DFT results

Ta8CoSi3 (space group P422, #89) by HSE06 -> E_form -0.55 eV/atom
BaPtAs (space group P-6m2) by HSE06 (remark: without LO-TO splitting) -> highest optical phonon frequency at Γ 201 cm-1
In3Al2P2Sb3 (space group R3m, #160), (0001) in-plane biaxial strain of +3%, no out-of-plane cell relaxation by SevenNet-0 (machine-learned potential) -> total energy per atom referenced to zero strain 15.85 meV atom⁻¹, mean in-plane stress (negative in compression) 2.642 GPa
Hf2C (space group P-31m, #162), in the Ta2C lattice by PET-OMat-S (machine-learned potential) -> lowest optical-branch frequency at the BZ center (negative for an imaginary mode) 116.9 cm-1
Co2MnFe (space group P4/mmm) by HSE06 -> cell volume per atom 12.4 Å^3/atom
RhRuAl2 (space group Fm-3m), on the lattice of RhCoAl2 by LDA -> lowest optical-branch frequency at the BZ center (negative for an imaginary mode) 252.0 cm-1
NaMg2AlS4 (space group I-42m) by LDA -> calculated bandgap energy 3.10 eV
YInS2 (space group R-3m), on the lattice of ScInS2 by PBEsol -> mean NN distance 2.737 Å, mean distance d_avg of the 6 nearest atoms from the Y site 2.658 Å
alpha-tellurium dioxide, (110) in-plane biaxial strain of -3%, no out-of-plane cell relaxation by optB86b-vdW -> calculated lowest direct bandgap 3.019 eV [observed: unstrained TeO2 (alpha-TeO2 (paratellurite), P41212): smallest direct gap 3.79 eV (powder, diffuse reflectance spectroscopy)]
Ga3AlNAs3 (space group P3m1, #156) by SevenNet-l3i5 (machine-learned potential) (remark: without LO-TO splitting) -> highest optical phonon frequency at Γ 458 cm-1
GaAl4N2P3 (space group I-4m2, #119) by vdW-DF2 (remark: doubtful: the gap is so narrow that the bands may be inverted) -> hole conductivity effective mass (directional harmonic mean) 0.294 m0
Sr2CAs2BrI (space group Cm) by PBEsol -> cell volume per atom 31.4 Å^3/atom